Simulation summary

Experiment gives LiF (Fm-3m) a band gap of 13.7 eV (rock salt, mostly low-temperature values).
Task: estimate the PBE result for LiF (Fm-3m, cubic).
Answer: calculated band gap 8.9 eV

Task: estimate the r²SCAN result for alpha-WP2.
Answer: density of states within about 0.2 eV of the Fermi level 0.245 states/eV per atom

Task: estimate the r²SCAN result for Sn2Si5C2Ge5 (R3m) (-1% uniaxial strain along [0001]).
Answer: density of states within about 0.4 eV of the Fermi level 0.091 states/eV per atom

Task: estimate the PBEsol result for In3Al3PAs5 (Cm, monoclinic) (-4.5% strain along the [001] axis, no transverse cell relaxation).
Answer: calculated smallest direct gap 0.749 eV

Q: What does MACE-MPA-0 (machine-learned potential) give for Ag3Cu3Sn2 (P-6m2, hexagonal)?
A: The volume is 17 Å³ per atom.

Task: estimate the r²SCAN result for ZnSiO3 (Ibam) (+2% biaxial strain in the (100) plane).
Answer: hole mass (harmonic mean over directions) 1.592 m_e

In experiments on unstrained SnO2 (P42/mnm), the bulk modulus is 212.3 GPa (single crystal, 298 K, ultrasonic pulse superposition).
Task: estimate the PET-OMat-S (machine-learned potential) result for fluorite-type SnO2 (cell parameters taken from ZrO2).
Answer: bulk modulus 207 GPa

Task: estimate the r²SCAN result for Sc2In2AlN5 (C2/m) (+1.5% uniaxial strain along [010]).
Answer: hole mass (harmonic mean over directions) 0.715 m_e, energy relative to the unstrained cell 2.483 meV/atom and uniaxial stress, positive in tension 4.850 GPa

Q: What does PET-OMAD-S (machine-learned potential) give for Ca3SnS (Pm-3m) (on the lattice of Ca3GeS)?
A: The shear modulus (Hill average) is 30.40 GPa, the Young's modulus (Hill average) is 75.00 GPa, the elastic constant C11 is 117.2 GPa, the elastic constant C12 is 11.80 GPa and the elastic constant C44 is 20.68 GPa.

Q: What does PBEsol give for BaSrZr2O6 (P4/mmm, tetragonal) (+1.6% axial strain in the [100] direction) (remark: doubtful)?
A: The hole mass (harmonic mean over directions) is 1.247 m_e.

In experiments on unstrained LiPd (P-6m2), the volume is 13.76 Å³/atom (diffraction).
Task: estimate the PBEsol result for LiPd (P-6m2, hexagonal) (+1.5% isotropic strain within the (10-10) plane).
Answer: volume 14 Å³ per atom

Task: estimate the PBE+D3(BJ) result for orthorhombic CuSe (+2.25% strain along the [001] axis, no transverse cell relaxation).
Answer: density of states within about 0.4 eV of the Fermi level 0.346 states/eV per atom